* Sn₃Ge₅ (P4̄m2): HSE06 volume 27.3 Å³/atom
* BaSiSe3 (C2/m): PBEsol volume 27.7 Å³/atom
* diindium trioxide (P6₃/mmc), at p = 2 GPa: BLYP volume 14.5 Å³/atom; vs measured: In2O3 (R-3c) at ambient pressure: volume 12.61 Å³/atom (diffraction)
* In2Ga2NAs3 (R3m): LDA volume 22.0 Å³/atom
* LiCoBr4 (I-4): PET-OMat-S (machine-learned potential) volume 33.9 Å³/atom
* FrLi₃S₂ (P3̄m1): r2SCAN+SOC volume 33.6 Å³/atom
* cubic barium difluoride, (110) in-plane biaxial strain of +0.8%: r2SCAN volume 19.9 Å³/atom; vs measured: unstrained BaF2 (Fm-3m): volume 19.86 Å³/atom (diffraction)
* BeZn₂Se₃ (P3m1), at p = 1 GPa: PBEsol volume 20.3 Å³/atom
* BaNi₂P₂ (I4/mmm), (001) in-plane biaxial strain of +2.4%: CHGNet 0.3.0 (machine-learned potential) volume 18.8 Å³/atom
* NiPt₅Fe₂ (I4/mmm), (001) in-plane biaxial strain of -1.2%: PBEsol volume 13.7 Å³/atom
* manganese orthostannate (Cmmm): HSE06 volume 12.8 Å³/atom
* LiSb₃O₄I₂ (Amm2): r2SCAN volume 19.5 Å³/atom